Simulation summary

compound & symmetry & case & method & remark & result & observed \\
\hline
CuRb2As(1 1 0) slab & Cmcm & slab: large & the study of adsorption in HSE06+D4 (starting from r2SCAN+rVV10's structures) & at this coverage & ΔE_H* (HSE06+D4) 0.36 eV & - \\
Sc2TeO6 & P321 & - & DFT (r2SCAN) & - & total magnetic moment per atom 0.00 Bohr magnetons per atom & - \\
Sc2B3C(0 1 2) slab & Pmma & - & DFT (r2SCAN) & - & vacuum work function 3.78 eV & - \\
BaIn2Al2 & I4/mmm & - & r2SCAN+rVV10 & - & formation energy from the elements -0.40 eV/atom & - \\
Nb3Ti2GaO13 & P2/m & - & hybrid DFT (HSE06) & - & theoretical lowest direct bandgap 3.87 eV & - \\
VCsF6 & R-3 & - & hybrid DFT (HSE06) & - & theoretical lowest direct bandgap 5.23 eV & - \\
NiCaGe(0 0 1) slab & P4/nmm & non-spin-polarized & DFT (r2SCAN) & - & vacuum work function 2.13 eV & - \\
SrBePO5H & P2_1/c & - & hybrid DFT (HSE06) & - & formation energy from the elements -2.54 eV/atom & - \\
CuNb4C3Sb & P3m1 & - & DFT (r2SCAN) & - & average volume per atom 13.8 Å3/atom & - \\
SnHf & P2_13 & - & DFT (r2SCAN) & - & theoretical band-gap energy 0.00 eV & - \\
WCs2O4 & C2 & - & r2SCAN+rVV10 & - & total magnetic moment per atom 0.00 Bohr magnetons per atom & - \\
rhombohedral WS2 & - & - & vdW-DF3-opt2 & - & formation energy from the elements -0.90 eV/atom & WS2 (P63/mmc): formation enthalpy -259.4 kJ/mol (thermochemical tables) \\
PbBaS2(1 0 1) slab & I4_1/amd & - & r2SCAN+rVV10 & - & surface energy 0.55 J/m2 & - \\
Be2CdMg2Te5 & C2 & - & r2SCAN+rVV10 & - & volumetric mass density 4.73 g/cm^3; signed distance to the hull of all other phases (positive above) 32 meV per atom; cohesive energy of the solid 3.19 eV/atom & - \\
Cd3Mg4Se2S5(0 0 1) slab & I-4m2 & - & DFT (r2SCAN) & may be polar & surface energy 1.63 J/m2 & - \\
Ta2Ca2C3 & C2/m & - & DFT (r2SCAN) & the magnetic order is undecided & total magnetic moment per atom 0.06 Bohr magnetons per atom & - \\